Q: What does rigid-ion Morse (force field) give for GeSi3O8 in Immm (+1.5% biaxial strain in the (001) plane)?
A: The E_strain is 7.806 meV/atom and the half-trace of the in-plane stress tensor (compression negative) is 9.422 GPa.

Q: What does PBE give for FeCoPdMn in Pmmm?
A: The magnetization M is 2.14 μ_B/atom.

Task: estimate the SevenNet-l3i5 (machine-learned potential) result for rock-salt cadmium telluride in Fm-3m (-0.5% biaxial strain in the (001) plane).
Answer: cell volume per atom 28.7 Å3/atom
Experimentally, unstrained CdTe (F-43m) has a volume of 34.01 Å³/atom (diffraction).

Task: estimate the PBE result for Sc4AlGaN6 in C2/m (+2.4% biaxial strain in the (001) plane).
Answer: hole eff. mass (directional harmonic avg.) 0.434 m_0, E_strain 17.02 meV/atom and half-trace of the in-plane stress tensor (compression negative) 10.45 GPa

Q: What does PBE give for Al5P3As2 in I-4m2?
A: The minimum optical phonon frequency ω_min at the Γ point (imaginary modes negative) is 78.23 cm-1.

Task: estimate the PBEsol result for barium zinc fluoride (BaZnF4) in Cmc2_1 (remark: doubtful).
Answer: hole eff. mass (directional harmonic avg.) 2.299 m_0

Task: estimate the r2SCAN result for NbSi3C4 in P3m1 (remark: without LO-TO splitting).
Answer: highest-frequency Γ mode without LO–TO splitting 854 cm-1

Q: What does PBE+U give for Mn2Ni2OF6 in Fd-3m?
A: The cell volume per atom is 11.9 Å3/atom.

Task: estimate the PBE+U result for tin dioxide (SnO2) in P4_2/nmc.
Answer: computed electronic band gap 0.74 eV
In experiments on SnO2 (rutile, P42/mnm), the band gap is 3.7 eV.

Task: estimate the LDA result for Li2NbTaO6 in R3 (on the lattice of Li2NbBiO6).
Answer: hole eff. mass (directional harmonic avg.) 1.892 m_0

Q: What does PBE give for Ta2NbN3 in Pmm2 (+2% uniaxial strain along [010])?
A: The electronic density of states near the Fermi level (within about 0.4 eV) is 0.117 states/eV per atom.

Task: estimate the LDA result for In2Te3 in Cc.
Answer: mean bond length between the In site and its 4 nearest neighbours 2.793 angstrom

Task: estimate the SevenNet-l3i5 (machine-learned potential) result for Cu2AuSn in Fm-3m.
Answer: cell volume per atom 16.2 Å3/atom

Q: What does PBE give for Mn5FeSn2 in Amm2 (at 15 GPa)?
A: The max. atomic spin moment m_s is 1.589 Bohr magnetons.

Task: estimate the PET-OMat-S (machine-learned potential) result for Sc4GeAlC2 in P-6m2 (+1.5% uniaxial strain along [0001]).
Answer: E_strain 2.147 meV/atom and stress along the uniaxial loading direction (positive for tension) 2.651 GPa

Task: estimate the PBE result for LiAl5S8 in F-43m.
Answer: ρ_calc 2.584 g/cc, mean NN distance 2.338 angstrom, a-axis lattice constant 10.08 angstrom and mean bond length between the Li site and its 4 nearest neighbours 2.322 angstrom
Measurements on Li0.5Al2.5S4 (alloy, spinel, Fd-3m) find a density of 2.65 g/cm³ (X-ray density).

Q: What does PBEsol give for CsBiF4 in R-3m (at 6 GPa)?
A: The computed direct band gap is 4.572 eV.

Q: What does MS2 give for SrSnSi2 in P4/mmm (at 0.5 GPa) (remark: doubtful)?
A: The Fermi velocity averaged over the Fermi surface is 6.423 10⁵ m/s.

Q: What does LDA give for Au2ZnSnSe4 in Ama2 (remark: doubtful: it includes the strain energy of another functional's geometry)?
A: The formation energy is -0.03 eV/atom.

Q: What does PBE give for BVSi2 in R3m (at 8 GPa)?
A: The a-axis lattice constant is 2.957 angstrom, the lattice parameter c is 18.88 angstrom, the ρ_calc is 4.108 g/cc and the mean NN distance is 2.199 angstrom.

Q: What does PET-OMat-S (machine-learned potential) give for AlGaPAs in C2?
A: The cell volume per atom is 22.2 Å3/atom.

Q: What does PBEsol give for Ti2TaNbSi8 in Cm (-1% uniaxial strain along [001])?
A: The a-axis lattice constant is 7.063 angstrom, the unit cell dimension b is 7.179 angstrom, the lattice parameter c is 6.931 angstrom, the ρ_calc is 5.803 g/cc, the mean NN distance is 2.505 angstrom and the minimum first-shell coordination distance d_min of Si is 2.413 angstrom.

Task: estimate the PET-MAD-S 1.6 (machine-learned potential) result for K4CdAs2 in R-3m (on the lattice of K4ZnAs2).
Answer: bulk modulus 20 GPa

Task: estimate the SevenNet-0 (machine-learned potential) result for Y2HfGeO7 in Cm (+0.8% uniaxial strain along [010]).
Answer: cell volume per atom 15.5 Å3/atom

Q: What does PBE give for Li4H3O3I in P2_1/m?
A: The effective mass of electrons is 0.49 m_0.

Q: What does PBEsol give for Zn2Sb in P4/nmm?
A: The a-axis lattice constant is 4.007 angstrom, the lattice parameter c is 6.967 angstrom, the ρ_calc is 7.498 g/cc and the mean NN distance is 2.685 angstrom.

Q: What does GW (G0W0 from PBEsol) give for BaTiO3 in Amm2 (+2.4% biaxial strain in the (100) plane, other dimensions held)?
A: The computed direct band gap is 4.987 eV.
In the lab, unstrained BaTiO3 (tetragonal, P4mm) shows a smallest direct gap of 3.05 eV (single crystal, 298 K, from k^2 extrapolation, optical absorption edge).

Q: What does PBE give for LuAuGe in P63mc (+0.75% uniaxial strain along [11-20])?
A: The E_strain is 0.307 meV/atom and the stress along the uniaxial loading direction (positive for tension) is 0.705 GPa.

Q: What does PBEsol give for MgCdTe2 in R3m?
A: The minimum optical phonon frequency ω_min at the Γ point (imaginary modes negative) is 32.01 cm-1.

Q: What does PBEsol give for SrPbRu2O6 in Amm2 (+2.4% biaxial strain in the (001) plane)?
A: The distance from ruthenium to the furthest atom in its first coordination sphere is 2.060 angstrom and the out-of-plane strain normal to (001) is -2.433 %.

Q: What does PBE give for a two-dimensional crystal of Sc2SeTe2?
A: The computed electronic band gap is 0.39 eV.

Q: What does MACE-MPA-0 (machine-learned potential) give for FeIr6Au in P4/mmm?
A: The minimum optical phonon frequency ω_min at the Γ point (imaginary modes negative) is 85.28 cm-1.